Computed values

ordered PtSe1.5Te0.5 (space group P3m1) | vdW-DF-cx | theoretical band gap E_g 0.0 eV
ordered Cd0.25Zn0.75Se0.75Te0.25 (space group Cm), uniaxial strain ε = -1.5% along [001] | MN12-SX | theoretical band gap E_g 1.3 eV
BeHgMg2Se4 (space group R3m), with the lattice vectors of BeHgMg2S4 | evGW0@PBEsol | theoretical lowest direct band-gap energy E_dir 2.142 eV
bcc Nb, uniaxial strain ε = +1.5% along [001] | GFN1-xTB (tight binding) | average volume per atom 19 Å³/atom [lab value: unstrained Nb (Im-3m): volume 17.98 Å³/atom (diffraction)]
AgAlHg2Te4 (space group I-42m), at 1.5 gigapascals | DFT-LDA | average volume per atom 30 Å³/atom
AgGa2NaS4 (space group I-4) | DFT (PBEsol) | G_Hill 15.92 GPa | VRH Young's modulus 43.56 GPa | C11 80.80 GPa | C12 48.61 GPa | C13 49.04 GPa
AsCuMg (space group P63/mmc) | PET-OMAD-S (machine-learned potential) | enthalpy of formation -0.3 eV per atom
AlC4MoTi6 (space group P-6m2) | r2SCAN+D3(BJ)-ATM+SOC | near-Fermi-level density of states (DOS, window half-width ≈ 0.4 eV) 0.460 states/eV per atom
AlMnNiRu (space group F-43m), uniaxial strain ε = +2.25% along [001] | r2SCAN+rVV10 | total magnetic moment per atom 1.0 μB per atom
NbW3 (space group Immm) | DFT (PBEsol) | enthalpy of formation -0.1 eV per atom
ordered MoSi0.5Ge1.5 (space group Amm2) | HSE06 hybrid DFT | theoretical band gap E_g 0.0 eV
BiGaO3 (space group Cm), -1% isotropic strain within the (001) plane | revM06 | theoretical lowest direct band-gap energy E_dir 5.945 eV